DFT results

compound, symmetry, theory, average volume per atom [Å3/atom], expt.
CoRhAs2, Pmn21, optB88-vdW, 15.2, -
LaNaTe2, R-3m, PBEsol, 33.5, -
Bi2Mg4O, I4/mmm, r²SCANh, 20.1, -
CoSr2BaSi2O8, P-3m1, PBEsol+U, 13.0, -
zinc oxide, -, PET-OMat-S (machine-learned potential), 12.4, "volume = 11.90 Å³/atom (293 K, diffraction)"
BaSrAl4, F-43m, r²SCAN+D3(BJ), 24.2, -
GaTa2C MAX phase, -, r²SCAN+rVV10, 14.0, -
Ag2BaSe2, I4/mmm, PBEsol, 23.8, -
Al2GaInP4, Amm2, PBEsol, 21.5, -
Sn2MoHfS8, C2/m, r2SCAN, 23.1, -
SrLaAuGa, F-43m, MS-PBEl, 27.6, -
Cs2RbPF6, Fm-3m, r2SCAN, 20.2, -